Calculated properties

Q: What does PBE0@PBE give for Li1 N1 Zn1 in F-43m, no. 216 (+3% biaxial strain in the (111) plane) (remark: doubtful: a single step from semilocal orbitals may not be sound here)?
A: The theoretical direct band gap is 2.110 eV.
As measured, unstrained Li1 N1 Zn1 (F-43m) has a band gap of 1.98 eV (photoacoustic spectroscopy).

Task: estimate the GLLB-SC result for Cd1 In2 Se4 in I-4, no. 82 (on the lattice of CdGa2Se4).
Answer: theoretical direct band gap 1.706 eV
As measured, unstrained Cd1 In2 Se4 (β, I-4) has a smallest direct gap of 1.49 eV (absorption edge).